First-principles data

Q: What does r2SCAN+rVV10 give for Co₄InAs₃ (space group Imm2)?
A: The calculated band gap is 0.00 eV.

Task: estimate the fully quasi-harmonic phonons in HSE06 (with r2SCAN's k-mesh correction) result for CaPdAlSi₂ (space group I-4m2).
Answer: mean linear thermal expansion at 300 K in the full quasi-harmonic approximation by HSE06 15.5 10⁻⁶/K

Q: What does the Boltzmann equation for a metal (r2SCAN, scaled by Ziman's formula, with PBEsol's spin-orbit correction) give for Sc2HfN2 (space group Immm)?
A: The phonon-limited resistivity at 77 K by Ziman's formula is 2.53 μΩ cm.

Task: estimate the r2SCAN result for the (10-10) facet of HoPdZn (space group P-62m).
Answer: surface energy 1.33 J/m2

Q: What does r2SCAN give for the (310) facet of Y₃GaN (space group Pm-3m)?
A: The surface energy is 1.40 J/m2.

In the lab, RbSb (P212121) shows a band gap of 0.88 eV and a density of 4.08 g/cm³ (X-ray).
Q: What does HSE06 give for RbSb (space group P2₁2₁2₁)?
A: The calculated least direct gap is 1.09 eV, the density is 3.93 g/cm³ and the energy above competing phases is -48 meV/atom.

Q: What does phonons at Γ and the response to a field (r2SCAN+rVV10) give for Rb₂ZnSnTe₄ (space group I-42m)?
A: The static permittivity, as AMSET was given it is 9.9 and the polar phonon's effective energy is 16 meV.

Q: What does isotropic Eliashberg theory in r2SCAN give for NaCl-type lanthanum monoxide?
A: The superconducting temperature by isotropic Eliashberg theory in r2SCAN is 12.1 K.

Task: estimate the r2SCAN+U result for RbNa2CrO4 (space group P21/m).
Answer: lowest optical vibration at Γ 49 cm⁻¹

Q: What does r2SCAN give for Cr₃TiN₄ (space group Pm-3m) (species: N2)?
A: The energy to give off N2 is 3.43 eV per molecule and the mass that the first step gives off as N2 is 16.2 %.

Task: estimate the r2SCAN result for Y₈Ge₅Se (space group I-4).
Answer: largest atomic moment 0.12 μB, magnetisation 0.07 T, size of the spin polarisation at Fermi level 75 % and lead of parallel spins over the best other order 5 meV per magnetic atom

Task: estimate the r2SCAN result for Mg3ZnTe4 (space group P-43m).
Answer: density 4.15 g/cm³, energy above competing phases 15 meV/atom and cohesive energy 2.88 eV/atom

Measurements on RbSm2CuSe4 (Cmcm) find a volume of 27.01 Å³/atom (diffraction).
Q: What does HSE06 give for RbSm₂CuSe₄ (space group Cmcm)?
A: The volume is 27.6 Å³/atom.

Measurements on Fe3Ga4 (C2/m) find a volume of 13.88 Å³/atom (diffraction).
Task: estimate the r2SCAN result for Fe3Ga4 (space group C2/m).
Answer: volume 13.7 Å³/atom

Task: estimate the r2SCAN result for CdGa₁₀O₁₆ (space group R3m).
Answer: density 6.14 g/cm³, energy above competing phases 27 meV/atom and cohesive energy 4.78 eV/atom

Q: What does r2SCAN give for ThOs₄B₄ (space group P4₂/n) (remark: without scattering by electrons; metallic, and in good metals electrons carry most of the heat; the lattice part leaves out scattering by electrons, so may be too high)?
A: The lattice thermal conductivity along a at 300 K by the Boltzmann equation in r2SCAN is 10.73 W/(m K), the lattice thermal conductivity along b at 300 K by the Boltzmann equation in r2SCAN is 10.73 W/(m K), the lattice thermal conductivity along c at 300 K by the Boltzmann equation in r2SCAN is 20.77 W/(m K), the mean lattice thermal conductivity with one isotope of each element at 300 K by the Boltzmann equation in r2SCAN is 14.38 W/(m K) and the lattice thermal conductivity in its best direction at 300 K by the Boltzmann equation in r2SCAN is 20.77 W/(m K).